Calculated properties

Within GGA-PBEsol, RhPS in Pmn21, no. 31 is found to have a calculated Eg (direct) of 1.026 eV. KSrHgSb in P-43m, no. 215 was studied in HSE, where its calculated Eg (direct) equals 1.458 eV and its hole eff. mass (directional harmonic avg.) equals 0.398 m_0. C6H9N3S2 in P21, no. 4 was studied in HSE12, where its calculated Eg (direct) equals 3.224 eV and its hole eff. mass (directional harmonic avg.) equals 2.750 m_0. Cs4WO5 in I4 was studied in MGGAC, where its calculated Eg (direct) equals 3.851 eV. InAlSe2 in C2/c, no. 15 was studied in MGGAC, where its calculated Eg (direct) equals 0.450 eV. LaInTeSe in Pm (on the lattice of LaAlTeSe) was studied in M06-HF (remark: doubtful: a control may not isolate what it is meant to, or may not be quite as described), where its calculated Eg (direct) equals 4.910 eV. Within HSE06+D3(BJ), C8H8OS2 in P-1, no. 2 (+1.5% biaxial strain parallel to (001), zero out-of-plane strain) is found to have a calculated Eg (direct) of 2.878 eV, an energy relative to the unstrained structure of 0.295 meV/atom and a mean in-plane stress (negative in compression) of 0.299 GPa. Within HSE, aluminium tantalate in P1, no. 1 is found to have a calculated Eg (direct) of 4.586 eV. NaLi2Rh3S6 in R-3, no. 148 (uniaxial [0001] strain of +1.6%, laterally clamped) was studied in HSE, where its calculated Eg (direct) equals 2.162 eV, its hole eff. mass (directional harmonic avg.) equals 1.514 m_0, its energy relative to the unstrained structure equals 1.234 meV/atom and its uniaxial stress (tension positive) equals 1.492 GPa. Within SCAN, CsAlAsH in P3m1, no. 156 (biaxial ε∥ = +1.6%, (0001) plane) is found to have a calculated Eg (direct) of 2.089 eV. CsRbCa2Sb2 in P4mm, no. 99 (at the lattice parameters of CsRbCa2Bi2) was studied in WC, where its calculated Eg (direct) equals 1.460 eV. lithium indium oxide in R-3m, no. 166 was studied in ωB97X, where its calculated Eg (direct) equals 7.989 eV. Within HISS, C7F5N in Pc, no. 7 is found to have a calculated Eg (direct) of 5.310 eV. Experimentally, SnO2 (P42/mnm) has a band gap of 3.6 eV (300 K, optical). Within QSGW, cassiterite (stannic oxide) is found to have a calculated Eg (direct) of 4.082 eV. C5Cl3MnO5Sn in P21/c, no. 14 was studied in HSE, where its calculated Eg (direct) equals 4.693 eV. As measured, Mg2SiO4 (forsterite, Pnma) at ambient pressure has an optical gap of 7.5 eV (single crystal, onset of absorption, possibly excitonic, band gap may be higher, optical transmission). wadsleyite (magnesium orthosilicate) in Imma, no. 74 (under 10 GPa) was studied in GGA-PBEsol, where its calculated Eg (direct) equals 4.945 eV. Within r²SCAN, Y4SeTe5 in C2/m, no. 12 (biaxial ε∥ = +1.2%, (010) plane) (remark: doubtful: the gap is so narrow that the bands may be crossed or inverted) is found to have a calculated Eg (direct) of 0.145 eV. Zn4P2BrCl in I-4, no. 82 was studied in r²SCAN, where its calculated Eg (direct) equals 2.420 eV. As measured, BiSbSe2Te (tetradymite solid solution, R-3m) has a band gap of 0.3 eV (77 K, scanning tunneling spectroscopy). BiSbSe2Te in P3m1, no. 156 was studied in GW (G₀W₀@r2SCAN), where its calculated Eg (direct) equals 0.873 eV. Ba2ZrSnS6 in Pmn21, no. 31 was studied in mTASK, where its calculated Eg (direct) equals 2.333 eV. CsAs4N3O6 in P6/mmm (+5.4% shear strain between [1-100] and [11-20]) was studied in HSE, where its calculated Eg (direct) equals 4.416 eV, its energy relative to the unstrained structure equals 6.419 meV/atom and its σ_shear equals 2.140 GPa. MgPb2SSe2 in Cmc21, no. 36 (at the lattice parameters of MgCd2SSe2) was studied in HSE, where its calculated Eg (direct) equals 0.329 eV. Within DD-RSH-CAM, CsMg2Cd2As3 in Pmmm, no. 47 is found to have a calculated Eg (direct) of 1.317 eV. Within B1WC, HfRuBr6 in P-31m, no. 162 is found to have a calculated Eg (direct) of 2.834 eV.